Simulation summary

Rh2CuGe (Fm-3m)
functional: optB86b-vdW
mean atomic volume: 13 Å3/atom

cubic BaF2 (Fm-3m), -3% biaxial strain in the (001) plane
functional: PET-OMAD-S (machine-learned potential)
mean atomic volume: 19 Å3/atom
lab value: unstrained BaF2 (Fm-3m): volume = 19.86 Å³/atom (diffraction)